First-principles data

Na2SiO3 (Cmc21), biaxially strained by +2% in the (010) plane by r2SCAN+D4 → computed smallest direct gap 4.759 eV
Cs3NiF5 (P4/mbm) by MACE-MPA-0 (machine-learned potential) → lowest optical phonon at the zone centre (negative if imaginary) -68.34 cm⁻¹
NaPbI3 (Pm-3m) by GGA-PBEsol → shear modulus (Hill average) 6.23 GPa, Young's modulus (Hill average) 16.69 GPa, elastic constant C11 43.54 GPa, elastic constant C12 4.16 GPa, elastic constant C44 2.13 GPa, Poisson's ratio (Hill average) 0.339
GaPN2 (P-62m) by rev-vdW-DF2 → density of states within about 0.4 eV of the Fermi level 0.275 states/eV per atom
Ta3NbC4 (C2/m), C2/m order with 46% unlike pairs by GGA-PBE → volume 11 Å³/atom
SiGe (Pmma), -2.4% uniaxial strain along [001], other dimensions held by GFN1-xTB (tight binding) → energy relative to the unstrained cell 4.843 meV/atom, uniaxial stress, positive in tension -2.832 GPa
Mo4GaSe4S4 (Cm), -2.25% uniaxial strain parallel to [001] by GGA-PBEsol → volume 18 Å³/atom
otavite (CdCO3) by HSE06@PBE → computed band gap 4.7 eV
HfNiSi (F-43m), +1.5% uniaxial strain along [001] by GGA-PBEsol → density 9.278 g/cm³, mean distance to the nearest neighbour 2.489 Å, shortest distance from Hf to its first shell of neighbours 2.489 Å, longest distance from Hf to its first shell of neighbours 2.489 Å, mean transverse strain -0.387 %
PtPd2NiSi4 (Pm), biaxially strained by -2% in the (001) plane by GGA-PBE → density of states within about 0.2 eV of the Fermi level 0.328 states/eV per atom, energy relative to the unstrained cell 8.467 meV/atom, mean in-plane stress, positive in tension -4.546 GPa
rock-salt InN by GGA-PBE (remark: without LO-TO splitting) → highest zone-center phonon 251 cm-1 [observed: InN (F-43m): highest zone-centre phonon 457 cm⁻¹ (film, Raman scattering)]
ScInN2 (R-3m) by DFT-LDA → bulk modulus 210 GPa
In3Al2Sb5 (I-4m2) by PET-MAD-S 1.6+D3(BJ) (machine-learned potential) → volume 32 Å³/atom
MgZn4O5 (R-3m) by MACE-MPA-0 (machine-learned potential) → bulk modulus 174 GPa
Sb2O2ClBr, 2D slab by HSE → computed smallest direct gap 2.804 eV
PbVO3 (P4mm) by LDA+U → largest spin moment on one atom 1.005 μB
corundum (Al2O3) by GLLB-SC → computed band gap 9.6 eV [observed: band gap 8.8 eV (α, 300 K)]
Al5P4As (I-4), -1% biaxial strain in the (001) plane by GGA-PBEsol → static dielectric constant 11
Ge2Bi2S5, 2D slab by HSE → computed smallest direct gap 1.232 eV
Si5Ge3Sn2 (R3m), +1.2% uniaxial strain parallel to [0001] by GGA-PBEsol → volume 24 Å³/atom
GaN by PET-OMAD-S (machine-learned potential) (remark: without LO-TO splitting) → highest zone-center phonon 674 cm-1 [observed: highest zone-centre phonon 692 cm⁻¹ (300 K, inelastic x-ray scattering)]
Pb2SnSSe2 (Immm), +0.75% uniaxial strain along [100] by GGA-PBEsol → volume 27 Å³/atom
AlBP2 (P-4m2) by GGA-PBE → computed band gap 0.6 eV
Ga3AlO6 (Cm), -1% uniaxial strain along [010] by DFT-LDA → hole mass (harmonic mean over directions) 3.663 m_e